Calculated properties

Tl2AgCuI4 [I-42m] by r2SCAN + spin-orbit coupling → band gap Eg including spin-orbit coupling (r2SCAN) 0.97 eV
C10H10O4 [P2_1/c] by r2SCAN + spin-orbit coupling → band gap Eg including spin-orbit coupling (r2SCAN) 4.56 eV
H2Si2O3 [R-3] by r2SCAN + spin-orbit coupling → band gap Eg including spin-orbit coupling (r2SCAN) 6.92 eV
Zn2SnS4 [P-42m] by r2SCAN + spin-orbit coupling → band gap Eg including spin-orbit coupling (r2SCAN) 1.63 eV
C18H10Cl2O2S2 [P-1] by r2SCAN + spin-orbit coupling → band gap Eg including spin-orbit coupling (r2SCAN) 1.41 eV [measured: optical gap 2.08 eV (295 K, optical spectroscopy)]
Cs3BiV2O8 [P-3m1] by r2SCAN + spin-orbit coupling → band gap Eg including spin-orbit coupling (r2SCAN) 3.31 eV
Tl2S5 [P2_12_12_1] by r2SCAN + spin-orbit coupling → band gap Eg including spin-orbit coupling (r2SCAN) 1.75 eV [measured: Tl2S5 (phase not stated): band gap 1.5 eV]
RbZn2(BO3)Cl2 [R32] by r2SCAN + spin-orbit coupling → band gap Eg including spin-orbit coupling (r2SCAN) 4.37 eV [measured: optical gap 6.26 eV (UV absorption)]
Ca2TeO5 [C2/c] by r2SCAN + spin-orbit coupling → band gap Eg including spin-orbit coupling (r2SCAN) 3.13 eV
BaSb [P-6m2] by r2SCAN + spin-orbit coupling → band gap Eg including spin-orbit coupling (r2SCAN) 0.21 eV
LiScSe2 [R-3m] by r2SCAN + spin-orbit coupling → band gap Eg including spin-orbit coupling (r2SCAN) 1.33 eV
ordered Cs0.5Rb1.5InBr3 [C2/m] by r2SCAN + spin-orbit coupling → band gap Eg including spin-orbit coupling (r2SCAN) 3.34 eV